First-principles data

Calculations on K₂PtS (Cmcm) with HSE06 yield a calculated least direct gap of 0.73 eV, a calculated band gap with spin-orbit coupling of 0.58 eV, a density of 4.97 g/cm³ and an energy above competing phases of 44 meV/atom.
Calculations on Ba₂GaTaO₆ (P6₃mc) with HSE06 yield a calculated least direct gap of 5.38 eV and a calculated band gap with spin-orbit coupling of 5.33 eV.
Calculations on Mg₂AlSbO₆ (R3) with HSE06 yield a calculated least direct gap of 5.58 eV and a calculated band gap with spin-orbit coupling of 5.48 eV.
Calculations on YWN₃ (C2/c) with HSE06 yield a calculated least direct gap of 3.54 eV and a calculated band gap with spin-orbit coupling of 3.36 eV.
With HSE06, we obtain for ZnGa2GeN4 (P-42m) a calculated least direct gap of 2.68 eV. Experimentally, ZnGa2GeN4 (alloy, P63mc) has a band gap of 3.02 eV.
With HSE06, we obtain for LiNbO3-type zinc metatitanate (R3c) a calculated least direct gap of 4.64 eV. As measured, ZnTiO3 (R-3) has a band gap of 3.1 eV.
Calculations on SrLaHfTaO₇ (Imma) with HSE06 yield a calculated least direct gap of 5.18 eV.
Calculations on MnCr₃O₆ (P2₁) with r²SCAN+U yield a calculated least direct gap of 0.93 eV.
Calculations on Sn2(CN2)3 (R-3c) with HSE06 yield a calculated least direct gap of 2.63 eV and a calculated band gap with spin-orbit coupling of 2.63 eV.
Calculations on Cd2ZnTe3 (Cc) with HSE06 yield a calculated least direct gap of 1.76 eV and a calculated band gap with spin-orbit coupling of 1.47 eV.
With HSE06, we obtain for AgAlSi₃O₈ (P1̄) a calculated least direct gap of 5.04 eV, a calculated band gap with spin-orbit coupling of 4.86 eV, a density of 3.33 g/cm³ and an energy above competing phases of 0 meV/atom.
Calculations on Bi2O2Se (I4/mmm) with HSE06 yield a calculated least direct gap of 2.19 eV.
With HSE06+D3, we obtain for lead sulfide (Pnma) a calculated least direct gap of 1.70 eV, a calculated band gap with spin-orbit coupling of 1.34 eV, a density of 7.97 g/cm³ and an energy above competing phases of 13 meV/atom. In the lab, PbS (Fm-3m) shows a band gap of 0.41 eV (bulk). In the lab, PbS (cubic, Fm-3m) shows a density of 7.6 g/cm³ (298 K). In the lab, PbS (rocksalt, Fm-3m) shows a smallest direct gap of 0.41 eV (300 K).
Calculations on CaLaAlGeN4 (P21) with HSE06 yield a calculated least direct gap of 4.15 eV, a calculated band gap with spin-orbit coupling of 4.05 eV, a density of 5.15 g/cm³ and an energy above competing phases of 75 meV/atom.
Calculations on MoAs₂Te₂ (P3m1) with HSE06 yield a calculated least direct gap of 1.42 eV and a calculated band gap with spin-orbit coupling of 0.82 eV.
With r²SCAN+rVV10, we obtain for indium vanadate (P1̄) a calculated least direct gap of 2.31 eV.